Within DFT (r2SCAN), GdRu2Al10 [Cmcm, no. 63] is found to have a maximum sphere-projected spin moment of 7.14 μB.

CoW(PO4)2 [P21/m, no. 11] was studied in r2SCAN+U, where its maximum sphere-projected spin moment equals 2.58 μB.

CrH2F2 [C2/m, no. 12] was studied in r2SCAN+U+rVV10, where its maximum sphere-projected spin moment equals 3.11 μB.

Within DFT (r2SCAN), UNi4In [F-43m, no. 216] is found to have a maximum sphere-projected spin moment of 1.76 μB.

Within DFT (r2SCAN), Zr6CoGa2H10 [P-62c] is found to have a maximum sphere-projected spin moment of 1.00 μB, an average spin splitting within 1 eV below the valence band maximum of 0.009 eV, an avg. spin splitting (CBM to CBM + 1 eV) of 0.008 eV, a maximum spin polarisation of the current of 0.0 % and an energy by which the best altermagnetic configuration is favored over the best non-altermagnetic one of 7.3 meV per magnetic atom.

Measurements on Fe0.5Cu0.5 (alloy, Fm-3m) find an ordered moment of 2.35 μB (for Fe, low-temperature saturation magnetization). Within DFT (r2SCAN), FeCu [Cmme] is found to have a maximum sphere-projected spin moment of 2.89 μB.

Ti6PtZn5 [Cmmm, no. 65] was studied in DFT (r2SCAN), where its maximum sphere-projected spin moment equals 0.72 μB and its energy by which the best altermagnetic configuration is favored over the best non-altermagnetic one equals -57 meV per magnetic atom.

Na3Sc2TiS6 [C2/m] was studied in DFT (r2SCAN), where its maximum sphere-projected spin moment equals 0.76 μB.

Within DFT (r2SCAN), ScMnRu [Imma, no. 74] is found to have a maximum sphere-projected spin moment of 3.34 μB, an average spin splitting within 1 eV below the valence band maximum of 0.160 eV, an avg. spin splitting (CBM to CBM + 1 eV) of 0.22 eV, a maximum spin polarisation of the current of 27 % and an energy by which the best altermagnetic configuration is favored over the best non-altermagnetic one of 77 meV per magnetic atom.

GdV(PO4)2 [C2, no. 5] was studied in r2SCAN+U, where its maximum sphere-projected spin moment equals 6.88 μB.

Rb2CoF4 [I4/mmm, no. 139] was studied in r2SCAN+U, where its maximum sphere-projected spin moment equals 2.63 μB.

Within DFT (r2SCAN), HfFeB4 [Cmmm, no. 65] is found to have a maximum sphere-projected spin moment of 1.07 μB.

KCuCoCl5 [C2/c, no. 15] was studied in r2SCAN+U+rVV10, where its maximum sphere-projected spin moment equals 2.57 μB.

Within r2SCAN+U+rVV10, Rb2WOCl5 [I4mm, no. 107] is found to have a maximum sphere-projected spin moment of 0.33 μB.

BaMo2O2(P2O7)2 [P21/c] was studied in r2SCAN+U, where its maximum sphere-projected spin moment equals 0.43 μB and its energy by which the best altermagnetic configuration is favored over the best non-altermagnetic one equals -3.7 meV per magnetic atom.

Within DFT (r2SCAN), CrP4 [Cc, no. 9] is found to have a maximum sphere-projected spin moment of 2.05 μB, an average spin splitting within 1 eV below the valence band maximum of 0.063 eV, an avg. spin splitting (CBM to CBM + 1 eV) of 0.056 eV, a maximum spin polarisation of the current of 15 % and an energy by which the best altermagnetic configuration is favored over the best non-altermagnetic one of 10 meV per magnetic atom.

K2Mn2C12O12·2H2O [P21/c, no. 14] was studied in r2SCAN+rVV10, where its maximum sphere-projected spin moment equals 4.11 μB and its energy by which the best altermagnetic configuration is favored over the best non-altermagnetic one equals -2.1 meV per magnetic atom.

Within DFT (r2SCAN), CaZn2(O2)(PO4)2 [Pbcn] is found to have a maximum sphere-projected spin moment of 0.56 μB, an average spin splitting within 1 eV below the valence band maximum of 0.003 eV, an avg. spin splitting (CBM to CBM + 1 eV) of 0.00 eV and an energy by which the best altermagnetic configuration is favored over the best non-altermagnetic one of 0.0 meV per magnetic atom.

Within r2SCAN+U+rVV10, TlCu2SnCl8 [P-1, no. 2] is found to have a maximum sphere-projected spin moment of 0.31 μB.

Ag3AuF8 [C222] was studied in DFT (r2SCAN), where its maximum sphere-projected spin moment equals 0.33 μB.

K4VF6 [R-3c, no. 167] was studied in r2SCAN+U, where its maximum sphere-projected spin moment equals 2.27 μB, its average spin splitting within 1 eV below the valence band maximum equals 0.000 eV and its avg. spin splitting (CBM to CBM + 1 eV) equals 0.002 eV.

Within r2SCAN+U, SrCo(PO4)2 [P-1, no. 2] is found to have a maximum sphere-projected spin moment of 2.54 μB.

Within DFT (r2SCAN), CsCl-type CeHg is found to have a maximum sphere-projected spin moment of 1.24 μB.

Ti2MnAu [P4/mmm] was studied in DFT (r2SCAN), where its maximum sphere-projected spin moment equals 3.41 μB.